In the lab, AuNb3 (Pm-3n) shows a volume of 17.73 Å³/atom (diffraction). PET-OMAD-S (machine-learned potential) predicts that AuNb3 (Pm-3n) has an average volume per atom of 17 Å³ per atom. r2SCAN+rVV10 gives AlBaNiPd (R3m) an E_form of -0.5 eV per atom. r2SCAN+SOC predicts that MgPbYZn2 (I-4m2) has an E_form of -0.3 eV per atom. optB88-vdW gives CaCuNiP2 (I-4m2) an E_form of -0.7 eV per atom.